Computed values

Calculations on Nb$_{2}$Zr$_{4}$C$_{3}$N$_{3}$ (#164) with GGA-PBE yield a calculated band gap of 0.00 eV.
With GGA-PBEsol, we obtain for MgGeSb$_{2}$ (#33) ((001)-plane biaxial strain: +1%) a lattice constant a of 7.681 Å, a lattice constant b of 9.102 Å, a lattice constant c of 7.238 Å, a density of 4.469 g/cm³, a mean distance to the nearest neighbour of 2.687 Å and a shortest distance from Ge to its first shell of neighbours of 2.640 Å.
Calculations on CrLi$_{3}$S$_{4}$ (#215) with HSEsol yield a net moment of 0.12 μB per atom.
When unstrained ZrN (Fm-3m) is measured, the volume is 11.99 Å³/atom (diffraction). Calculations on rock-salt ZrN (Fm-3m) (-1.6% uniaxial strain along [110]) with rev-vdW-DF2 yield a volume of 12.0 Å³ per atom.
Calculations on Mo2SeTe3 (P3m1) with GW (G₀W₀@PBE) (remark: doubtful) yield a calculated smallest direct gap of 1.304 eV.
Calculations on AlInP$_{2}$ (#115) (under uniaxial strain of +0.5% in the [001] direction) with revPBE+D3(BJ) yield an energy relative to the unstrained cell of 0.109 meV/atom and a uniaxial stress, positive in tension of 0.356 GPa.
Calculations on rocksalt LaAs (#225) with BLYP yield a shear modulus (Hill average) of 37.95 GPa, a Young's modulus (Hill average) of 93.92 GPa, an elastic constant C11 of 129.3 GPa, an elastic constant C12 of 24.73 GPa, an elastic constant C44 of 30.56 GPa and a Poisson's ratio (Hill average) of 0.237.
Calculations on Ni$_{3}$PdGeSi$_{3}$ (#6) with LDA (remark: doubtful: it includes the strain energy of another functional's geometry) yield an energy of formation of -0.52 eV per atom.
Calculations on HfZrTi2O8 (C2/m) with TPSS (remark: doubtful: it includes the strain energy of another functional's geometry) yield an energy of formation of -3.26 eV per atom.
Experiment gives VNi3 (I4/mmm) at ambient pressure a volume of 11.14 Å³/atom (diffraction). Calculations on D022 VNi3 (I4/mmm) (at 16 GPa) with MEAM (force field) yield a volume of 11.2 Å³ per atom.
With r²SCAN, we obtain for VTa$_{2}$FeO$_{8}$ (#44) a net moment of 0.25 μB per atom.
With GGA-PBEsol, we obtain for sinoite (Si$_{2}$N$_{2}$O) (uniaxially strained by +2% along [001], zero transverse strain) (remark: without LO-TO splitting) a top optical phonon of 1057 cm⁻¹.
Calculations on Ga$_{5}$P$_{3}$As$_{2}$ (#160) with r²SCAN yield a hole mass (harmonic mean over directions) of 0.203 m_e.
With SevenNet-l3i5 (machine-learned potential), we obtain for Sc$_{2}$YN$_{3}$ (#71) a volume of 12.7 Å³ per atom.
Calculations on Al$_{2}$Ga$_{2}$InN$_{5}$ (#8) with LDA yield a calculated smallest direct gap of 2.013 eV.
With HSE, we obtain for AlBP$_{2}$ (#187) a calculated band gap of 0.65 eV.
Calculations on Bi$_{2}$Mo$_{3}$Zr$_{3}$ (#155) (biaxially strained by -3% in the (0001) plane, cell otherwise fixed) with r2SCAN+SOC (remark: doubtful) yield a density of states within about 0.2 eV of the Fermi level of 0.480 states/eV per atom.
Calculations on Ga8P3As2Sb3 (Pm) with SevenNet-0 (machine-learned potential) yield a bulk modulus of 53 GPa.
With LDA, we obtain for LaRbF$_{4}$ (#166) ((0001)-plane biaxial strain: +1.6%) (remark: doubtful) a mean electron mass of 0.53 electron masses.
Calculations on Sn$_{3}$NbSe$_{8}$ (#187) with PBE+D3(BJ) yield a density of 6.395 g/cm³, a mean distance to the nearest neighbour of 2.738 Å, a lattice constant a of 3.713 Å, a lattice constant c of 23.50 Å and a mean distance from the Sn site to its 6 nearest neighbours of 2.769 Å.
Calculations on Cd$_{4}$Se$_{3}$Te (#156) (under uniaxial strain of +3% in the [0001] direction) with GGA-PBEsol (remark: without LO-TO splitting) yield a top optical phonon of 188 cm⁻¹.
Calculations on LiCH$_{3}$O$_{3}$ (#33) with PBEsol0 yield a calculated smallest direct gap of 7.903 eV.
Calculations on B2CNi2Tm (I4/mmm, No. 139) with GGA-PBE yield a volume of 10.8 Å³ per atom.
With PET-OMAD-S (machine-learned potential), we obtain for BAl$_{5}$N$_{5}$P (#156) a bulk modulus of 179 GPa.
Calculations on Sr2HfPbO6 (P4/mmm) with r²SCAN (remark: doubtful) yield a mean electron mass of 0.29 electron masses.
With r²SCAN, we obtain for SnSi3 (P3m1) (+3.6% uniaxial strain along [1-100]) an energy relative to the unstrained cell of 12.45 meV/atom and a uniaxial stress, positive in tension of 4.679 GPa.
Experiment gives Sb2Te3 (R-3m) at ambient pressure a volume of 31.97 Å³/atom (302 K, diffraction). Calculations on beta-Sb$_{2}$Te$_{3}$ (0.5 GPa) with PBE+D3(BJ) yield a volume of 30.2 Å³ per atom.
Calculations on HfPtSSe3 (P3m1) with rev-vdW-DF2 yield a volume of 23.1 Å³ per atom.
With PET-OMat-S (machine-learned potential), we obtain for TaCoAl2 (P4/mmm) a lowest optical phonon at the zone centre (negative if imaginary) of 110.4 cm⁻¹.
With LDA, we obtain for GaIn$_{3}$P$_{4}$ (#217) an energy of formation of 0.15 eV per atom.
Calculations on GeSiC2 (R3m) with GGA-PBEsol yield an energy of formation of 0.06 eV per atom.
With GGA-PBE, we obtain for a two-dimensional (2D) nanosheet of TiO$_{2}$ an electron affinity of 5.63 eV.